Calculated properties

## orthorhombic GeO6Si2 (space group C222), (001) biaxial strain, ε = -2.25%
PBEsol results
atomic volume: 14.4 Å^3/atom

## monoclinic CoFe9PdPt (space group Pm), -1.6% uniaxial deformation along [001]
EAM (force field) results
atomic volume: 11.7 Å^3/atom

## cadmium oxide, two-dimensional (2D) nanosheet
LDA results
workfunction: 5.01 eV

## alpha-alumina
PBE0 results
calculated energy band gap: 8.73 eV
measured: band gap 9.57 eV (at an unstated temperature, by vacuum ultraviolet spectroscopy)

## CdBrI, sheet
r2SCAN results
remark: doubtful
E_vac − E_VBM: 6.86 eV

## HfS4Sn, two-dimensional (2D) nanosheet
PBE results
CBM depth below vacuum: 6.25 eV

## hexagonal B2C2Cd3Sn3 (space group P-6m2)
PBE results
remark: doubtful
unit-cell parameter c: 14.15 angstrom

## monoclinic ordered Hf0.25Ti0.75Si (space group P21/m)
MACE-MPA-0 (machine-learned potential) results
atomic volume: 15.4 Å^3/atom

## orthorhombic Hf3N8Sn3 (space group Imm2)
PBEsol results
effective mass of electrons: 0.24 m0

## nantokite (copper(I) chloride), ε = +4.5% along [110], all other strain components zero
PBE results
remark: without LO-TO splitting
maximum zone-center phonon frequency (no LO-TO splitting): 109 cm⁻¹
measured: unstrained CuCl (F-43m): highest zone-centre phonon 173 cm⁻¹ (single crystal, 80 K, Raman)

## CuMgS2 (space group P-4m2)
PBE results
remark: without LO-TO splitting
maximum zone-center phonon frequency (no LO-TO splitting): 338 cm⁻¹

## orthorhombic H4NiZn2 (space group Cmmm)
r2SCAN results
atomic volume: 8.0 Å^3/atom